DFT results

## Nb2SrBa3O9 in P63/mmc, hexagonal, at 4 GPa
revPBE results
calculated direct gap E_g,dir: 3.400 eV

## ZnNaHCl2 in Pmmm, orthorhombic, at 10 GPa
HSE06@PBE results
calculated direct gap E_g,dir: 4.878 eV

## MgZnO2 in C2
PBEsol results
E_f: -2.09 eV/atom

## V2Ti3ZrN6 in Pmm2, orthorhombic, +0.8% (001) biaxial strain
GFN1-xTB (tight binding) results
E(ε) − E(0): 1.901 meV/atom
mean biaxial stress (tension positive): 3.773 GPa

## MoWSi4 in Cmmm, orthorhombic, (100)-plane biaxial strain: +3%, cell clamped out of plane
PET-OMAD-S (machine-learned potential) results
remark: without LO-TO splitting
highest phonon wavenumber at q = 0 (without LO–TO splitting): 376 1/cm

## AlGaN2 in P3m1, trigonal
SevenNet-l3i5+D3(BJ) (machine-learned potential) results
volume per atom: 10.9 Å³ per atom

## BiFe5O8 in R-3m, rhombohedral
r2SCAN results
magnetic moment per atom: 0.21 Bohr magnetons per atom

## TiWSe3Te, freestanding sheet, biaxially strained in plane by +1.5%
r2SCAN results
density of states within about 0.2 eV of the Fermi energy: 0.451 states/eV per atom

## Mg2GeSiO6 in R3
PBE results
harmonic mean of the directional hole effective masses: 2.271 m_0
Hill-averaged shear modulus G_H: 103.1 GPa
polycrystalline Young's modulus (Hill): 258.5 GPa
C11: 372.5 GPa
C12: 134.3 GPa

## TaW in P2/m, -0.5% uniaxial strain along [100]
r2SCAN results
distance from tantalum to the furthest atom in its first coordination sphere: 3.331 Å
⟨ε_⊥⟩: 0.183 %

## Al10WNb in P312, trigonal, (0001)-plane biaxial strain: +1.5%, cell clamped out of plane
WC results
remark: doubtful
density of states within about 0.4 eV of the Fermi energy: 0.320 states/eV per atom

## GaS in I4/mcm, at 2 GPa
r2SCAN results
unit-cell parameter a: 7.364 Å
cell parameter along the c axis: 5.943 Å
calculated density: 4.196 g/cc
mean nearest-neighbour distance: 2.457 Å
average first-shell bond length around the Ga site: 3.043 Å
observed: GaS (hexagonal (lamellar), P63/mmc) at ambient pressure: density 3.86 g/cm³

## CoRh in P-6m2, hexagonal
WC results
density of states within about 0.2 eV of the Fermi energy: 1.051 states/eV per atom
average band velocity magnitude at E_F: 3.685 10⁵ m/s
spin polarisation of the electronic states near the Fermi level: -25.80 %
highest spin magnetic moment among all atomic sites: 2.028 μ_B

## zinc-blende GaAs in F-43m
r2SCAN results
Hill-averaged shear modulus G_H: 46.01 GPa
polycrystalline Young's modulus (Hill): 113.9 GPa
C11: 115.8 GPa
C12: 50.76 GPa
C44: 58.03 GPa
observed: shear modulus 47 GPa (polycrystal, 298 K), Young's modulus 119 GPa (single crystal), C11 119 GPa (zincblende, 300 K, recommended value), C12 53.8 GPa (zincblende, 300 K, recommended value), C44 59.4 GPa (at room temperature, on a single crystal)

## In2BAlN4 in Cm, monoclinic
PBE results
calculated density: 5.697 g/cc
mean nearest-neighbour distance: 1.803 Å
unit-cell parameter a: 11.47 Å
cell length b: 3.214 Å
cell parameter along the c axis: 5.667 Å
lattice angle β of the conventional cell: 115.6 deg

## In3NSb2 in P3m1, trigonal
LAK results
density of states within about 0.2 eV of the Fermi energy: 0.196 states/eV per atom

## B2 NiAl in Pm-3m, -0.75% biaxial strain in the (111) plane
rSCAN results
volume per atom: 11.5 Å³ per atom
observed: unstrained NiAl (Pm-3m): volume 11.96 Å³/atom (diffraction)

## cubic perovskite SnMgO3
r2SCAN0 results
calculated direct gap E_g,dir: 4.933 eV

## Ni2Fe3 in P4/mmm, tetragonal, +1.5% (100) biaxial strain
PET-OMat-S (machine-learned potential) results
volume per atom: 11.6 Å³ per atom

## tetragonal TlS in I4/mcm, tetragonal
r2SCAN results
volume per atom: 26.7 Å³ per atom
observed: volume 25.76 Å³/atom (diffraction)

## La2O2Te in I4/mmm, on the lattice of Gd2O2Te
SevenNet-l3i5+D3(BJ) (machine-learned potential) results
softest optical mode frequency at q = 0 (negative if unstable): 107.0 1/cm

## SnZnHf4 in C2/m, monoclinic, +1.5% (001) biaxial strain
PBEsol results
volume per atom: 20.5 Å³ per atom

## Au2O3 in Fdd2, orthorhombic
PBEsol+D3 results
volume per atom: 13.1 Å³ per atom
observed: volume 12.95 Å³/atom (diffraction)

## CuGd2O4 in I4/mmm, tetragonal
PBE results
volume per atom: 13.1 Å³ per atom
observed: volume 12.75 Å³/atom (diffraction)

## NaLiI2O6 in Pc
PBE+rVV10L results
harmonic mean of the directional hole effective masses: 1.553 m_0

## ReNbS4 in P-6m2, hexagonal
LDA results
remark: doubtful: it includes the strain energy of another functional's geometry
E_f: -1.03 eV/atom

## GeSi2O6 in C2, monoclinic
LDA results
remark: doubtful
harmonic mean of the directional hole effective masses: 3.147 m_0

## GeBiSbTe4, freestanding sheet
PBEsol results
harmonic mean of the directional hole effective masses: 0.377 m_0

## ZnPdMn2 in P4/mmm, tetragonal
SevenNet-l3i5 (machine-learned potential) results
remark: doubtful: it relaxed to a cell whose proportions differ from the given one's by over 8%
E_f: -0.11 eV/atom

## CsHgBr3 in Pm-3m, -1% uniaxial strain along [111]
PET-MAD-S 1.6 (machine-learned potential) results
volume per atom: 34.9 Å³ per atom
observed: unstrained CsHgBr3 (Pm-3m): volume 38.42 Å³/atom (diffraction)

## In in Fm-3m, cubic
r2SCAN results
volume per atom: 26.2 Å³ per atom
observed: In (I4/mmm): volume 26.14 Å³/atom (diffraction)

## ZnS in P63mc, +1.5% uniaxial strain along [0001], other dimensions held
PBEsol results
electron band mass: 0.17 m_0
observed: unstrained ZnS (hexagonal (C6v)): electron mass 0.28 m_e (single crystal)